Simulation summary

Formula	Space group	System	Functional	Remark	Result	experimental value
hexagonal Ni2Mo3O8	P63mc	-	LDA+U	-	theoretical ε(lowest unoccupied) − ε(highest occupied) 1.579 eV	-
MnRh6Cd5	Cmmm	-	r2SCAN	-	density ρ 10.63 g/cm^3; average nearest-neighbour interatomic distance 2.704 Å; a 4.489 Å; b lattice parameter 13.48 Å; c-axis lattice parameter 6.372 Å; average distance from Cd to its 8 nearest neighbors 2.769 Å	-
hexagonal Co4Ni3	P63/m	(0001)-oriented surface, 7.9 Å film	PBEsol	-	surface energy σ 2.47 J/m2	-
RuIn2	P4/mmm	-	HISS	-	electronic DOS in a window of about ±0.4 eV centered on the Fermi energy 0.334 states/eV per atom	-
Ta2TiO6	P42/mnm	neutral Ta-on-Ti antisite, 36-atom cell, from the pure elements	r2SCAN	-	defect formation enthalpy ΔHf 2.03 eV	-
cubic LiScPdSn	F-43m	(110)-oriented surface, 11.4 Å film	PBEsol	-	surface energy σ 1.31 J/m2	-
MnTa2S6	C2/m	sheet, 1 layer	HSEsol	-	maximum local spin moment 2.175 μB	-
monoclinic CdGa4Sb4Te	Cm	-	r2SCANh	-	theoretical energy band gap 0.73 eV	CdGa4Sb4Te (alloy, F-43m): band gap 0.8 eV (300 K, handbook value)
rhombohedral MgPbSe2	R3m	(11-20)-oriented surface, 10.0 Å film	r2SCAN+rVV10	-	ionisation energy 5.06 eV	-
monoclinic FeNi4Al	C2/m	(100)-oriented surface, 3.8 Å film	HSE06	doubtful	work function 3.85 eV	-
monoclinic Ni7PtAl4	Pm	-	PET-OMat-S (machine-learned potential)	-	transverse acoustic velocity vT in polycrystalline form 2.795 km/s; ΘD (elastic) 408.1 K	-
hexagonal TlBr	P63/mmc	-	sX-LDA	-	theoretical energy band gap 2.51 eV	TlBr (Pm-3m): band gap 2.8 eV
MoN	P3m1	Bi substituting for Mo, 1 in 18	LDA	-	electronic DOS in a window of about ±0.4 eV centered on the Fermi energy 0.526 states/eV per atom	-
tetragonal NaMg2InSe4	I-42m	Pb_In center, 1 in 5	PBEsol	-	net spin magnetisation per cell 1 μB; maximum local spin moment 0.132 μB	-
tetragonal PdCu8	I4/mmm	-	r2SCAN	-	volume per atom 11.9 Å³ per atom	-
rhombohedral SnS2	R-3m	Ta_Sn center (site 2 of 2), 1 in 12	TM	doubtful: it includes the strain energy of another functional's geometry	energy of substitution -1.02 eV	-
monoclinic In6NP3As2	Cm	Ga_In center (site 4 of 6), 8.33% Ga	PBEsol	-	a 15.17 Å; b lattice parameter 4.061 Å; c-axis lattice parameter 9.675 Å; doped-site bond distance d_avg, averaged over the 4 nearest neighbours 2.284 Å; lattice volume change on a per-atom basis -1.885 %	-
monoclinic La2Se3	P21/m	-	TASK	-	theoretical largest gap near EF 1.712 eV; theoretical ε(lowest unoccupied) − ε(highest occupied) 1.712 eV	La2Se3 (I-43d): band gap 2.3 eV
Zr6PtPd	Pm-3	neutral Zr-on-Pd antisite, 32-atom cell	r2SCAN	-	average outward movement of the atoms coordinating the defect site 0.045 Å; maximum host-atom displacement 0.049 Å	-
CsVSe2	C2/c	(001) surface, 5.3 Å film	PBEsol	-	surface energy σ 0.56 J/m2	-
cubic Mn3Pt	Pm-3m	(311)-oriented surface, 5.4 Å film	r2SCAN	doubtful	surface energy σ 1.60 J/m2	-
Fe2Pd3Ni	-	(100) film, about 12 Å thick ({112} on the underlying tetragonal axes)	HSE06	-	theoretical energy band gap 0.00 eV	-
D019 WCo3	P63/mmc	Sn_Co center, 1 in 18	PBEsol	-	energy of substitution 1.76 eV	-
trigonal TiPtS4	P-3m1	Fe_Ti center, 1 in 4	rev-vdW-DF2	-	electronic DOS in a window of about ±0.4 eV centered on the Fermi energy 0.303 states/eV per atom; spin polarisation near the Fermi level -41.76 %; net spin magnetisation per cell 1.561 μB; maximum local spin moment 1.402 μB	-